Computed values

When monoclinic CaSbO2Cl(10-1) [P21/m, no. 11] is calculated with r²SCAN+rVV10, the surface formation energy is 0.44 J/m². When rhombohedral Y2AgTe(10-11) [R-3m, no. 166] is calculated with r2SCAN meta-GGA, the work function is 3.16 eV. When Ni3RuSi2 [Pmc21] is calculated with r²SCAN with the coupling to phonons, the r2SCAN electronic specific heat coefficient γ, including any spin-orbit correction is 6.34 mJ/(mol K²). We ran r2SCAN meta-GGA on Ti2NbAl [Cmcm] and found that its density ρ is 5.34 g/cm^3, its energy above the lowest-energy combination of other phases is -11 meV/atom, its E_coh is 5.15 eV per atom and its total density of states (TDOS) at EF is 0.70 per eV per atom. We ran r²SCAN+rVV10 with independent particles and HSE06's gap on tetragonal ordered AlSb0.5As0.5 [I-42d, no. 122] and found that its spread in the absorption edge across light polarizations is 0.05 eV, its high-frequency dielectric constant ε∞ in the independent-particle approximation is 9.12 and its abs. coeff. (589 nm) is 0.00 per μm. When NaInTe2 [Ibam] is calculated with r²SCAN+rVV10, the net magnetization is 0.00 μB/atom. We ran r²SCAN+rVV10 on CdI2-type hafnium(IV) telluride and found that its net magnetization is 0.00 μB/atom. We ran r2SCAN meta-GGA on tetragonal ordered TaGa1.5Al1.5 [P-4m2, no. 115] and found that its net magnetization is 0.00 μB/atom. We ran r2SCAN meta-GGA on orthorhombic PdGeS [Pca21, no. 29] and found that its average volume per atom is 17.3 Å^3/atom. We ran r²SCAN+rVV10 on orthorhombic ErSeI [Pmmn, no. 59] and found that its density ρ is 6.05 g/cm^3 and its energy above the lowest-energy combination of other phases is -9 meV/atom. When triclinic BiZn2VO6 [P-1, no. 2] is calculated with r2SCAN meta-GGA, the static dielectric constant ε0 is 14.8. We ran r²SCANh on W2Sb2O9 [Pbcn] and found that its theoretical min. direct gap is 3.11 eV, its theoretical Eg (with SOC) is 3.00 eV, its density ρ is 7.01 g/cm^3 and its energy above the lowest-energy combination of other phases is 18 meV/atom. When Ti5NbC3 [C2/m] is calculated with DFT (PBEsol), the K0 is 205 GPa. We ran Boltzmann equation in r²SCAN, with Sb's mass set to 180.9 on MnSbO4 [P21/c] (temperature: 300, mass of: Sb, mass: 180.9) and found that its average phonon linewidth-to-frequency ratio at 300 K from the r2SCAN Boltzmann transport equation with the mass of one element modified is 1.18 %, its share of κ_lat due to interband phonon tunnelling at 300 K (r2SCAN, Boltzmann equation, mass substitution on one element) is 1.85 %, its four-phonon scattering fraction for heat-carrying modes at 300 K from the Boltzmann transport equation with r2SCAN and an altered atomic mass for one element is 2.3 % and its phonon mean free path at 50% cumulative lattice thermal conductivity at 300 K (BTE, r2SCAN, one element's mass changed) is 53.1 nm. When tetragonal ZrTi2PdO [I4/mcm, no. 140] is calculated with r2SCAN meta-GGA, the maximum local magnetic moment is 0.29 Bohr magnetons, the net magnetization is 0.00 T, the absolute value of the spin polarization at EF is 0.00 % and the energy of the lowest non-ferromagnetic order relative to the ferromagnetic state is -16 meV per magnetic atom. When orthorhombic Y2OsC2 [Pnma, no. 62] is calculated with r2SCAN meta-GGA, the formation energy is -0.50 eV per atom. We ran r²SCAN, with independent particles on Mn3Co8Si5 [Pm-3m] and found that its film k at 365 nm is 3.01 and its film refractive index at 365 nm is 3.25. When orthorhombic Cs2Pd3Se4 [Fmmm, no. 69] is calculated with HSE06 hybrid DFT, the average volume per atom is 30.3 Å^3/atom. When Mg2Ga2Te5 [C2] (temperature: 300, grain: 50) is calculated with HSE06 hybrid DFT, the κL,c (300 K, BTE, HSE06) is 3.21 W m-1 K-1 and the HSE06 lattice thermal conductivity for 50 nm grains normalized to the bulk value at 300 K is 41.6 %. When K3SbO4 [P2/c] is calculated with r²SCANh, the theoretical min. direct gap is 3.73 eV, the theoretical Eg (with SOC) is 3.60 eV, the density ρ is 3.92 g/cm^3 and the energy above the lowest-energy combination of other phases is 37 meV/atom. When tetragonal Hf2MnZn [P4/mmm, no. 123] is calculated with r2SCAN meta-GGA, the modulus of rigidity (G) is 69 GPa and the E is 179 GPa. We ran HSE06 hybrid DFT on monoclinic CaMgB2O5 [P21/c, no. 14] and found that its average volume per atom is 10.2 Å^3/atom. In experiments on it, the volume is 10.32 Å³/atom (diffraction). We ran Boltzmann equation in r²SCAN+rVV10 on monoclinic CaGd2Te4 [P2/m, no. 10] and found that its fractional contribution of intermode tunnelling to κph at T = 300 K from the phonon Boltzmann equation in r2SCAN is 2.47 % and its r2SCAN Boltzmann-equation mean phonon linewidth relative to frequency at 300 K is 1.15 %. When MnTa4S8 [P63/mmc] is calculated with r²SCAN+rVV10, the average volume per atom is 18.3 Å^3/atom. When orthorhombic TiMoAs2 [Pmc21, no. 26] is calculated with r²SCAN, with independent particles, the film k at 365 nm is 2.28 and the film refractive index at 365 nm is 3.12. When monoclinic Hg2CdS3 [Cc, no. 9] is calculated with r²SCAN+rVV10 with the gap of HSE06, with independent particles, the maximum principal index of refraction at λ = 1550 nm is 2.87. We ran Boltzmann equation in r²SCAN on 2H-copper aluminum dioxide [P63/mmc, no. 194] and found that its fractional contribution of intermode tunnelling to κph at T = 300 K from the phonon Boltzmann equation in r2SCAN is 0.00 %, its κph anisotropy ratio (max/min, 300 K, r2SCAN-BTE) is 1.44, its minimum principal component of κph(300 K) from the BTE at the r²SCAN level is 55.53 W m-1 K-1, its r2SCAN Boltzmann-equation mean phonon linewidth relative to frequency at 300 K is 1.40 % and its lattice thermal conductivity (κxx + κyy + κzz)/3 at 300 K in r2SCAN is 63.7 W m-1 K-1. When CuAlO2 (delafossite, R-3m) is measured, the thermal conductivity is 3.5 W/(m K) (298 K). When hexagonal Fe6Ga2B [P-62m, no. 189] is calculated with r²SCAN+DMFT at 600 K with a fixed double counting, the T_vis of a 10 nm metal film from DMFT is 26 %, the energy gap of the paramagnetic phase in the DMFT optical-response calculation is 0.0 eV, the optical spectral weight ratio SW_DMFT/SW_band (0.5 eV cutoff) is 71 %, the DMFT-calculated linear absorption coefficient for 5000 nm light is 27.2 per μm, the R(5000 nm) from DMFT is 83 % and the share of incident solar energy absorbed by a flat surface in DMFT is 41.7 %. When orthorhombic MnPd2Cu5 [Pbam, no. 55] is calculated with OFR2, the formation energy is -0.12 eV per atom. When orthorhombic Ir2HfSi [Cmcm, no. 63] is calculated with r2SCAN meta-GGA, the average volume per atom is 15.3 Å^3/atom. We ran r²SCAN+rVV10 on trigonal AlGeTe3(0001) [P-31m, no. 162] and found that its IP is 5.56 eV. We ran r²SCAN, for the best-conducting or the mean polarisation on orthorhombic Pr3RuCl3 [Pnma, no. 62] (remark: above a zero of ε1 at 0.56 eV that is too damped to count) and found that its lowest plasmon energy (best-conducting or mean polarization) is 10.66 eV.